DFT results

Calculations on CuBiBr4 (No. 65) with r²SCAN yield a calculated band gap Eg of 1.03 eV.
With PBE, we obtain for a two-dimensional crystal of HfTiS4 (+2% in-plane biaxial strain) a calculated band gap Eg of 0.64 eV.
Calculations on rock-salt CaO with GW (G₀W₀@PBE) yield a calculated band gap Eg of 5.95 eV. In the lab, CaO (Fm-3m) shows a band gap of 7.0 eV.
Calculations on GeSSe (P21/m) with LDA yield a calculated band gap Eg of 0.00 eV.